Calculated properties

Measurements on Sb2Te2Se (rhombohedral tetradymite-type, R-3m) find a highest zone-centre phonon of 168 cm⁻¹ (300 K, polarised micro-Raman). Sb2Te2Se (space group #160) was studied in r2SCAN+rVV10 (remark: without LO-TO splitting), where its top optical phonon equals 182 cm⁻¹.